PBEsol gives the W3MoC4 (100) surface (Imm2, no. 44) (4.3 Å thick layer) a near-Fermi-level density of states (DOS, window half-width ≈ 0.2 eV) of 0.710 states/eV per atom.

LDA predicts that the SrAl2 (11-20) surface (P6/mmm, no. 191) (6.9 Å thick layer) has a computed energy gap of 0.0 eV.

HSE06 predicts that P_N (site 2 of 2) in Sc5MoN6 (C2/m, no. 12) (site fraction 1/18) (remark: doubtful: the cells may differ in a second way, such as a distortion that only some of them made, so their differences needn't come from the stated change) has a ΔE_sub of 3.0 eV.

MACE-MPA-0 (machine-learned potential) gives LaMo2Si2C (P4/mmm) a B_0 of 176 GPa.

PBEsol predicts that Mg_Ni× in Mg2Ni3Si Laves phase (relative to the pure elements, supercell of 24 atoms) has a ΔE_f of 1.7 eV.

PBEsol predicts that Bi substituting for Si in MgAg2SiS4 (I-42m) (1 in 4) has a ΔE_sub of 2.5 eV.

r2SCAN predicts that Pt_Mg× (site 1 of 2) in Mg3Pt12Ge (P4/mmm, no. 123) (32 atoms per supercell) has a near-Fermi-level density of states (DOS, window half-width ≈ 0.4 eV) of 0.730 states/eV per atom.

PBEsol predicts that the Mg4Rh5Ge (110) surface (P4/mmm, no. 123) (4.3 Å thick layer) has a work function Φ of 4.1 eV.

PBEsol gives MnRhTe (F-43m, no. 216) a single-crystal elastic constant C12 of 113.8 GPa, a single-crystal elastic constant C44 of 33.61 GPa, a maximum atom-resolved spin moment of 3.793 μ_B, an isotropic Poisson ratio (VRH) of 0.398, a longitudinal acoustic velocity (polycrystalline average) of 4.403 km/s and a polycrystalline transverse sound velocity of 1.810 km/s.

MEAM (force field) gives Mn2Fe5Co (I4mm) a lowest q = 0 optical phonon frequency ν_opt (minus sign if imaginary) of 113.9 cm⁻¹.

r2SCAN gives Ga_Zn× (site 2 of 2) in Zn3GaO4 (I-42m, no. 121) (relative to the pure elements, supercell of 32 atoms) a ΔE_f of 1.4 eV.

r2SCAN predicts that a (110) slab of Hf2MnRh (thickness ~9 Å, Cu replacing the outermost Mn atoms) has a near-Fermi-level density of states (DOS, window half-width ≈ 0.2 eV) of 0.520 states/eV per atom.

r2SCAN predicts that B_i× in Fe3Sn7 (Im-3m, no. 229) (40 atoms per supercell) has a maximum host-atom displacement of 0.487 angstrom.

PBEsol gives CuAg2O (C2/m, no. 12) an enthalpy of formation of -0.1 eV/atom.

r²SCAN+SOC gives the ZrIr2 (001) surface (I41/amd, no. 141) (6.2 Å thick layer) a computed energy gap of 0.0 eV. In the lab, bulk ZrIr2 (Fd-3m) shows a band gap of 0 eV (a metal, no gap).

HISS predicts that Cs2V5O13 (I4mm) has a computed HOMO-LUMO energy gap ΔE_HL of 3.307 eV and a maximum atom-resolved spin moment of 0.748 μ_B.